Computed values

1. NaNO2 (space group Imm2, No. 44): DFT (r2SCAN) (remark: without LO-TO splitting) highest-frequency Γ mode without LO–TO splitting 1367 cm-1 [experiment: highest zone-centre phonon = 1320 cm⁻¹ (ferroelectric, 298 K, A1 internal mode nu1, only TO modes listed)]
2. anosovite-type Ta3N5: HSEsol (remark: without LO-TO splitting) highest-frequency Γ mode without LO–TO splitting 924 cm-1 [experiment: Ta3N5 (orthorhombic Ta3N5, Cmcm): highest zone-centre phonon = 910 cm⁻¹ (film, 300 K, Raman spectroscopy)]
3. FePS3 (space group C2/m): DFT-PBE (remark: without LO-TO splitting) highest-frequency Γ mode without LO–TO splitting 551 cm-1 [experiment: highest zone-centre phonon = 579 cm⁻¹ (single crystal, 295 K, Raman)]
4. fluorite-type SrCl2 (space group Fm-3m, No. 225): PBE+D3 (remark: without LO-TO splitting) highest-frequency Γ mode without LO–TO splitting 182 cm-1
5. anatase TiO2 (space group I4_1/amd, No. 141): LAK (remark: without LO-TO splitting) highest-frequency Γ mode without LO–TO splitting 633 cm-1 [experiment: highest zone-centre phonon = 639 cm⁻¹ (anatase, powder, Raman)]
6. orthorhombic NdGaO3: optB86b-vdW (remark: without LO-TO splitting) highest-frequency Γ mode without LO–TO splitting 660 cm-1
7. CdCl2 (space group R-3m, No. 166): vdW-DF3-opt2 (remark: without LO-TO splitting) highest-frequency Γ mode without LO–TO splitting 224 cm-1
8. WTe2 (space group Pmn2_1, No. 31): optB86b-vdW (remark: without LO-TO splitting) highest-frequency Γ mode without LO–TO splitting 232 cm-1
9. V2AlC MAX phase (space group P6_3/mmc, No. 194): revPBE+D3 (remark: without LO-TO splitting) highest-frequency Γ mode without LO–TO splitting 734 cm-1
10. rocksalt EuSe: DFT-PBEsol (remark: without LO-TO splitting) highest-frequency Γ mode without LO–TO splitting 150 cm-1 [experiment: zone-centre TO phonon = 127 cm⁻¹ (face centered cubic)]
11. xenotime TbPO4: r2SCAN+D4 (remark: without LO-TO splitting) highest-frequency Γ mode without LO–TO splitting 1062 cm-1 [experiment: highest zone-centre phonon = 1049 cm⁻¹ (zircon, single crystal, 298 K, highest Raman-active mode, B1g internal; 11 of 12 expected Raman modes observed, polarized Raman)]
12. chalcopyrite CuGaS2: revPBE (remark: without LO-TO splitting) highest-frequency Γ mode without LO–TO splitting 330 cm-1 [experiment: highest zone-centre phonon = 372 cm⁻¹ (chalcopyrite, Raman spectroscopy)]
13. LiV3O8 (space group P21/m): optB86b-vdW (remark: without LO-TO splitting) highest-frequency Γ mode without LO–TO splitting 1030 cm-1
14. pyrochlore Y2Ti2O7: vdW-DF3-opt2 (remark: without LO-TO splitting) highest-frequency Γ mode without LO–TO splitting 767 cm-1
15. 1T-PtS2: DFT-PBE (remark: it relaxed far from the starting structure; without LO-TO splitting) highest-frequency Γ mode without LO–TO splitting 324 cm-1 [experiment: PtS2 (P-3m1): highest zone-centre phonon = 343 cm⁻¹ (film, Raman)]
16. ilmenite NiTiO3 (space group R-3): revPBE (remark: without LO-TO splitting) highest-frequency Γ mode without LO–TO splitting 641 cm-1 [experiment: highest zone-centre phonon = 705 cm⁻¹ (powder, Raman spectroscopy)]
17. tetragonal BaWO4: rev-vdW-DF2 (remark: without LO-TO splitting) highest-frequency Γ mode without LO–TO splitting 912 cm-1 [experiment: highest zone-centre phonon = 926 cm⁻¹ (scheelite, single crystal, 300 K, Raman scattering)]
18. BiMnO3 (space group C2/c, No. 15): vdW-DF-cx (remark: without LO-TO splitting) highest-frequency Γ mode without LO–TO splitting 528 cm-1 [experiment: highest zone-centre phonon = 637.4 cm⁻¹ (300 K, Raman scattering)]
19. ZnAl2O4 spinel (space group Fd-3m): r2SCANh (remark: without LO-TO splitting) highest-frequency Γ mode without LO–TO splitting 793 cm-1 [experiment: highest zone-centre phonon = 758 cm⁻¹ (single crystal, Raman)]
20. ZnCo2O4 (space group Fd-3m, No. 227): HSE06+D3 (remark: without LO-TO splitting) highest-frequency Γ mode without LO–TO splitting 766 cm-1 [experiment: ZnCo2O4 (spinel, Fd-3m): highest zone-centre phonon = 686.31 cm⁻¹ (A1g, highest Raman mode, cation-disordered electrodeposited film, Raman spectroscopy)]
21. bismoclite (BiOCl): B3LYP (remark: it relaxed far from the starting structure; without LO-TO splitting) highest-frequency Γ mode without LO–TO splitting 503 cm-1
22. rock-salt BaSe (space group Fm-3m): MS2 (remark: without LO-TO splitting) highest-frequency Γ mode without LO–TO splitting 105 cm-1 [experiment: highest zone-centre phonon = 100 cm⁻¹ (infrared reflection TO mode)]
23. ceria (CeO2) (space group Fm-3m, No. 225): B3LYP (remark: without LO-TO splitting) highest-frequency Γ mode without LO–TO splitting 437 cm-1 [experiment: highest zone-centre phonon = 465 cm⁻¹ (fluorite)]
24. TiS3 (space group P2_1/m, No. 11): HSEsol (remark: without LO-TO splitting) highest-frequency Γ mode without LO–TO splitting 589 cm-1 [experiment: highest zone-centre phonon = 556 cm⁻¹ (monoclinic, 300 K, Raman spectroscopy)]
25. KNb3O8 (space group Cmcm, No. 63): B3LYP (remark: without LO-TO splitting) highest-frequency Γ mode without LO–TO splitting 1000 cm-1
26. RbClO3 (space group R3m): PBEsol, harmonic, on the crystal relaxed again in that (remark: without LO-TO splitting) highest-frequency Γ mode without LO–TO splitting 927 cm-1
27. rocksalt LiBr: SCAN (remark: without LO-TO splitting) highest-frequency Γ mode without LO–TO splitting 149 cm-1 [experiment: LiBr (Fm-3m): highest zone-centre phonon = 170 cm⁻¹ (film, far-infrared transmission)]
28. zincblende InAs: vdW-DF-cx (remark: without LO-TO splitting) highest-frequency Γ mode without LO–TO splitting 208 cm-1 [experiment: highest zone-centre phonon = 217.4 cm⁻¹ (zincblende, 300 K, polarized micro-Raman)]
29. monoclinic GaTe: r2SCAN+D3 (remark: without LO-TO splitting) highest-frequency Γ mode without LO–TO splitting 286 cm-1 [experiment: highest zone-centre phonon = 280 cm⁻¹ (monoclinic layered, 300 K, Raman spectroscopy)]
30. Mn3O4 (space group I41/amd): BLYP (remark: without LO-TO splitting) highest-frequency Γ mode without LO–TO splitting 581 cm-1 [experiment: highest zone-centre phonon = 660 cm⁻¹ (tetragonal spinel, single crystal, 300 K, Raman scattering)]
31. yttrium aluminum garnet (Y3Al5O12): DFT-PBEsol (remark: without LO-TO splitting) highest-frequency Γ mode without LO–TO splitting 847 cm-1 [experiment: highest zone-centre phonon = 857 cm⁻¹ (garnet, powder, 300 K, Raman spectroscopy)]
32. pyrochlore La2Hf2O7 (space group Fd-3m): LAK (remark: without LO-TO splitting) highest-frequency Γ mode without LO–TO splitting 757 cm-1 [experiment: highest zone-centre phonon = 755 cm⁻¹ (pyrochlore, powder, highest Raman-active mode, F2g, Raman spectroscopy)]